DFT results

Within HSE, Cu1 Li1 O4 Sc2 (R-3m) (1 + 1 superlattice) is found to have a calculated bandgap energy of 3.63 eV.
Al1 Ir2 Si1 Sr2 (P4mm) (-1.5% biaxial strain in the (001) plane) was studied in HSE12, where its near-Fermi-level density of states (DOS, window half-width ≈ 0.2 eV) equals 0.487 states/eV per atom.
La1 Mg4 Sr1 (F-43m) was studied in mBEEF, where its near-Fermi-level density of states (DOS, window half-width ≈ 0.2 eV) equals 0.673 states/eV per atom.
When unstrained ZnSnP2 (I-42d) is measured, the thermal conductivity is 4.2 W/(m K) (polycrystal, 300 K, flash thermal diffusivity). Within r²SCAN, chalcopyrite ZnSnP2 (-3% uniaxial strain along [110]) is found to have a lowest Γ-point phonon frequency excluding acoustic modes (imaginary reported as negative) of 84.71 cm-1, an isotropic average of the lattice thermal conductivity tensor at room temperature of 39.91 W m⁻¹ K⁻¹, an in-plane (⊥ c) lattice thermal conductivity at room temperature of 38.96 W m⁻¹ K⁻¹, a c-axis phonon thermal conductivity κ_ph at room temperature of 41.81 W m⁻¹ K⁻¹ and an average lattice thermal conductivity of the isotopically pure crystal at room temperature of 46.15 W m⁻¹ K⁻¹.
Ca2 I1 N1 (P63/mmc) (at 0.5 GPa) was studied in GGA-PBEsol, where its V/N equals 21.8 Å3/atom.
Within r²SCAN, Ag1 Au1 O2 Pb1 (C2/c) is found to have an enthalpy of formation of -0.61 eV/atom.
Within GGA-PBEsol, L12 TiAl3 (-0.5% biaxial strain in the (001) plane) is found to have a near-Fermi-level density of states (DOS, window half-width ≈ 0.2 eV) of 0.588 states/eV per atom, an average Fermi velocity of 5.201 10⁵ m/s, an elastic strain energy of 0.542 meV per atom and an avg. in-plane stress (+ = tension) of -1.156 GPa.
Within r2SCAN+D4, orthorhombic perovskite LaInO3 (-2.25% uniaxial strain along [100], other dimensions held) is found to have a calculated bandgap energy of 3.65 eV.
Within r2SCAN+D3(BJ), Hg3 Te5 Zn2 (I-4m2) is found to have a hole effective mass (harmonic mean over directions) of 0.071 m₀.
Within GGA-PBEsol, Ga1 Ir1 Rh1 Zn1 (F-43m) (+3% biaxial strain in the (110) plane) (remark: without LO-TO splitting) is found to have a maximum zone-center phonon frequency (no LO-TO splitting) of 226 cm-1.
Mg1 N2 Ti1 (R-3m) (on the lattice of MgZrN2) was studied in AM05, where its calculated bandgap energy equals 0.53 eV.
Within GGA-PBEsol, RbLaO2 (P63/mmc) is found to have a static ε_r of 18.3.
In3AlAs2P2 (Cmm2) was studied in HISS+SOC, where its V/N equals 25.1 Å3/atom.
Cu5 Ga1 (Cmmm) (+2% biaxial strain in the (001) plane) was studied in LDA, where its near-Fermi-level density of states (DOS, window half-width ≈ 0.2 eV) equals 0.321 states/eV per atom.
Within r2SCAN+D3(BJ), Br1 Na1 O6 Ra2 (Fm-3m) (on the lattice of NaRa2O6I) (remark: doubtful) is found to have an orientationally averaged electronic relative permittivity ε_r,∞ of 3.642 and a n_∞ (orientational average) of 1.908.
Within MS2, Ag2CdPbS2Se2 (Fmm2) (+2.4% shear strain between [100] and [010]) is found to have a near-Fermi-level density of states (DOS, window half-width ≈ 0.2 eV) of 0.089 states/eV per atom.